First-principles data

We ran DFT-PBE on trigonal In2BAs3 [P3m1] (constrained to the Ga2BAs3 lattice) and found that its average DOS within approximately ±0.2 eV of the Fermi level is 0.077 states/eV per atom. We ran PET-OMAD-S (machine-learned potential) on CdSn2SSe2 [P3m1] and found that its G_VRH is 21.02 GPa, its VRH Young's modulus is 56.44 GPa, its C11 is 85.62 GPa, its C12 is 44.49 GPa, its C13 is 49.62 GPa and its C33 is 78.13 GPa. We ran EAM (force field) on tetragonal AgNiCu2 [P4mm] and found that its cell volume per atom is 13.3 Å^3/atom. We ran DFT-r2SCAN on WMoO6 [P21/m] (remark: doubtful: it includes the strain energy of another functional's geometry) and found that its formation energy from the elements is -2.12 eV atom⁻¹. When orthorhombic AlB3N3P [Pmm2] (under an applied pressure of 1.5 GPa) is calculated with PBEsol+D3, the conduction-band effective mass is 0.40 m_e. We ran PET-OMat-S+D3(BJ) (machine-learned potential) on monoclinic VPO5 [C2/c] and found that its cell volume per atom is 11.4 Å^3/atom. As measured, VPO5 (Pnma) has a volume of 11.87 Å³/atom (diffraction). We ran DFT-PBE on K2Na2GeSe4 [Fddd] and found that its cell volume per atom is 31.7 Å^3/atom. When wurtzite CdS [P63mc] ([11-20] axis strained by +2%, remaining dimensions unchanged) is calculated with DFT-PBEsol, the average nearest-neighbor distance is 2.540 Å, the minimum first-shell distance around S is 2.540 Å and the longest S–X distance (X = first-shell neighbor) is 2.546 Å. We ran r2SCAN+rVV10 on alpha-VSO5 [P4/n] (ferromagnetic (100) planes stacked antiferromagnetically) and found that its maximum atom-resolved spin moment is 1.048 μB. We ran DFT-PBE on Y5Ni5Ga [Cmcm] and found that its magnetic moment is 0.00 μB per atom. We ran DFT (LDA) on Zn7S6Se [Imm2] (-0.5% biaxial strain in the (001) plane) and found that its direction-averaged hole mass mh (harmonic mean) is 0.411 m_e, its elastic strain energy is 0.262 meV atom⁻¹ and its avg. in-plane stress (+ = tension) is -0.451 GPa. We ran MACE-MPA-0 (machine-learned potential) on WSeTe [P-3m1] (P-3m1 order with 0% unlike pairs) (remark: doubtful: it includes the strain energy of another functional's geometry) and found that its energy per atom referenced to the P-6m2-ordered phase with 0% unlike pairs is 0.047 meV atom⁻¹. We ran r2SCAN+D3(BJ) on monoclinic MnC2O6 [P21/c] (ε_biax = -2.4% in the (001) plane) and found that its lattice parameter a is 4.593 Å, its b-axis lattice constant is 6.552 Å, its cell length c is 7.852 Å, its crystallographic density Dx is 2.490 g/cm^3, its average nearest-neighbor distance is 1.351 Å and its minimum first-shell distance around O is 1.266 Å. We ran PET-OMat-S (machine-learned potential) on hexagonal MnGa2SnO6 [P-6m2] (remark: without LO-TO splitting) and found that its maximum zone-center phonon frequency (no LO-TO splitting) is 684 cm⁻¹. We ran DFT-r2SCAN on orthorhombic Hf3N2O3 [Cmcm] (+0.75% axial strain in the [001] direction) and found that its cell volume per atom is 13.8 Å^3/atom. When O3-NaCoO2 (under an applied pressure of 5 GPa) is calculated with DFT-PBE (remark: without LO-TO splitting), the maximum zone-center phonon frequency (no LO-TO splitting) is 576 cm⁻¹. Experimentally, NaCoO2 (alpha, three-layer hexagonal cell, R-3m) at ambient pressure has a highest zone-centre phonon of 586.4 cm⁻¹ (powder, 300 K, Raman). We ran DFT-PBEsol on monoclinic ordered Sn0.25Ge0.375Si0.375 [Cm] (-2.4% axial strain in the [100] direction) and found that its longest Sn–X distance (X = first-shell neighbor) is 2.740 Å and its average lateral strain is 0.510 %. We ran PET-MAD-S 1.6 (machine-learned potential) on HfZrTi2O8 [Cmm2] (+0.5% uniaxial strain along [100]) and found that its lowest optical phonon frequency at Γ (imaginary shown as negative) is 43.73 cm⁻¹. When tetragonal ordered Hf0.5Zr0.5O2 [P-4m2] is calculated with SCAN, the cell volume per atom is 11.1 Å^3/atom. When tetragonal Cs2NaBiCl6 [P4/mmm] (under an applied pressure of 8 GPa) is calculated with DFT (LDA), the calculated Eg (direct) is 1.909 eV. When Cs2SiF6 [Fm-3m] is calculated with DFT-PBE, the crystallographic density Dx is 3.640 g/cm^3, the average nearest-neighbor distance is 2.064 Å, the lattice parameter a is 9.063 Å and the mean Si-site bond distance (CN = 6) is 1.725 Å. As measured, it has a = 8.864 Å (single crystal, 200 K, single-crystal X-ray diffraction). When Mn2HgS3 [P3m1] is calculated with DFT-PBEsol, the crystallographic density Dx is 4.978 g/cm^3, the average nearest-neighbor distance is 2.424 Å, the lattice parameter a is 4.006 Å, the cell length c is 19.52 Å and the mean Mn-site bond distance (CN = 4) is 2.413 Å. When AuZn [Pm-3m] (on the lattice of CuZn) is calculated with DFT-r2SCAN, the bulk modulus is 393 GPa. When zinc-blende BP is calculated with GFN1-xTB (tight binding), the Vickers hardness predicted by an empirical model is 20.38 GPa, the polycrystalline longitudinal sound velocity is 10.88 km s⁻¹, the polycrystalline shear wave velocity is 6.825 km s⁻¹ and the Debye temperature ΘD from the average sound velocity is 978.0 K. In the lab, it shows a microindentation hardness of 37 GPa (sphalerite (L.T.)) and a Debye temperature of 985 K. We ran LAK on a sheet of Bi2S3 (on the lattice of Bi2Se3) and found that its calculated Eg (direct) is 1.864 eV. We ran DFT-r2SCAN on tetragonal HfO2 [P42/nmc] (remark: without LO-TO splitting) and found that its maximum zone-center phonon frequency (no LO-TO splitting) is 676 cm⁻¹. In the lab, HfO2 (P21/c) shows a highest zone-centre phonon of 773 cm⁻¹ (Raman scattering). When rhombohedral ordered ScIn0.5Ga0.5O3 [R3] (ε_biax = +1% in the (0001) plane) is calculated with DFT (LDA), the conduction-band effective mass is 0.44 m_e. When monoclinic MnFe3 [C2/m] is calculated with PET-OMat-S (machine-learned potential) (remark: doubtful), the bulk modulus is 24 GPa. We ran LAK on tetragonal Ca2TiTaO6 [P4/mmm] (remark: doubtful: it includes the strain energy of another functional's geometry) and found that its formation energy from the elements is -3.30 eV atom⁻¹. When rhombohedral Li8PbO6 [R-3] is calculated with DFT-PBE (remark: doubtful), the direction-averaged hole mass mh (harmonic mean) is 1.575 m_e. We ran HSE06@PBE on orthorhombic ordered Ga0.5Al0.5As [Pmc21] and found that its calculated Eg (direct) is 1.753 eV. We ran PBE+U on orthorhombic CrTaO3F2 [Cmcm] and found that its lattice parameter a is 3.390 Å, its b-axis lattice constant is 10.34 Å and its cell length c is 10.88 Å.